| compound | symmetry | system | functional | remark | result | measured |
|---|---|---|---|---|---|---|
| open-framework Si (Si24) | Cmcm | at 2 GPa | GFN1-xTB (tight binding) | - | volume 23 Å³/atom | Si (Fd-3m) at ambient pressure: volume = 20.02 Å³/atom (diffraction) |
| rhombohedral ordered Sn0.5Ge0.5S0.25Se0.75 | No. 166 | under biaxial strain of +0.8% in the (0001) plane | DFT (PBEsol) | - | energy relative to the unstrained cell 0.759 meV/atom; mean in-plane stress, positive in tension 0.726 GPa | - |
| CoPdNiSi6 | P3m1 | - | DFT (PBEsol) | - | density of states within about 0.2 eV of the Fermi level 0.211 states/eV per atom | - |
| Pt3PdGeSi3 | Pm | - | r2SCAN meta-GGA | - | volume 15 Å³/atom | - |
| trigonal CaMn2PAs | No. 156 | at a pressure of 4 GPa | r²SCAN+rVV10 | - | volume 19 Å³/atom | - |
| rhombohedral InBPAs | No. 160 | - | DFT (PBEsol) | - | bulk modulus 82 GPa | - |
| rhombohedral PbNbVO6 | No. 146 | - | PBE+U | - | lattice constant a 10.35 Å; lattice constant c 12.06 Å | - |
| tetragonal Rb4CuVF8 | No. 123 | - | PBE+U | - | volume 18 Å³/atom | - |
| MgZnF4 | P-421m | - | DFT (PBE) | - | lattice constant a 4.747 Å; lattice constant c 6.269 Å; density 3.896 g/cm³; mean distance to the nearest neighbour 2.027 Å; shortest distance from Mg to its first shell of neighbours 2.022 Å; longest distance from Mg to its first shell of neighbours 2.025 Å | - |
| tetragonal ordered Sc0.5In0.5N | No. 123 | +0.75% strain applied along the [001] axis | GW (G0W0@LDA) | - | computed smallest direct gap 1.713 eV | - |
| monoclinic VTaO4 | No. 4 | - | MACE-MPA-0 (machine-learned potential) | - | volume 11 Å³/atom | - |
| rhombohedral TiW2B6 | No. 166 | - | DFT (PBEsol) | - | elastic constant C33 414.4 GPa; elastic constant C44 173.2 GPa; Poisson's ratio (Hill average) 0.246; longitudinal speed of sound in a polycrystal 7.291 km/s; transverse speed of sound in a polycrystal 4.233 km/s; elastic Debye temperature 683.5 K | - |
| rhombohedral CrZrCN | No. 160 | under biaxial strain of -0.5% in the (0001) plane | DFT-LDA | not the ground state | net magnetic moment 0.5 μB/atom | - |
| Ta4TiS10 | - | free-standing 2D crystal | DFT (PBE) | - | work function 5.9 eV | - |
| Co3Pd2Ge2Si3 | Cmmm | at 8 GPa | rev-vdW-DF2 | - | computed band gap 0.0 eV | - |
| LiZnPS4 | I-4 | at 2 GPa | DFT (PBE) | - | lowest optical phonon at the zone centre (negative if imaginary) 83.39 cm⁻¹; mean electronic relative permittivity 4.995; long-wavelength refractive index (mean over directions) 2.235; birefringence (extraordinary less ordinary index) 0.018 | - |
| tetragonal ordered Hf0.5Zr0.25Ti0.25O2 | No. 121 | under biaxial strain of +2% in the (001) plane | DFT (PBE) | - | volume 11 Å³/atom | - |
| tetragonal ordered Cd0.25Zn0.75O | No. 121 | - | MACE-MPA-0 (machine-learned potential) | - | volume 13 Å³/atom | - |
| tetragonal ordered Zn0.75Cd0.25 | No. 139 | - | r2SCAN meta-GGA | - | density 7.841 g/cm³; mean distance to the nearest neighbour 2.841 Å; lattice constant a 4.018 Å; lattice constant c 8.094 Å; mean distance from the Cd site to its 12 nearest neighbours 2.848 Å | - |
| Al2O2Se | I4/mmm | - | DFT-LDA | - | formation energy -2.1 eV/atom | - |
| LaScAl2O6 | R32 | - | MACE-MPA-0+D3(BJ) (machine-learned potential) | - | formation energy -3.5 eV/atom | - |
| cubic Zn3Sb2P4 | No. 215 | - | r2SCAN meta-GGA | doubtful | density of states within about 0.2 eV of the Fermi level 0.173 states/eV per atom | - |
| cubic MnCrGa2 | No. 225 | strained +1.5% in shear between [110] and [001] | DFT-LDA | - | density of states within about 0.2 eV of the Fermi level 0.736 states/eV per atom; mean Fermi velocity 3.197 10⁵ m/s; spin polarisation near the Fermi level -53.15 %; largest spin moment on one atom 1.999 μB; energy relative to the unstrained cell 0.789 meV/atom; shear stress 1.388 GPa | - |
| HfSnSe2Te2 | - | free-standing 2D crystal | DFT (PBEsol) | - | density of states within about 0.2 eV of the Fermi level 0.251 states/eV per atom | - |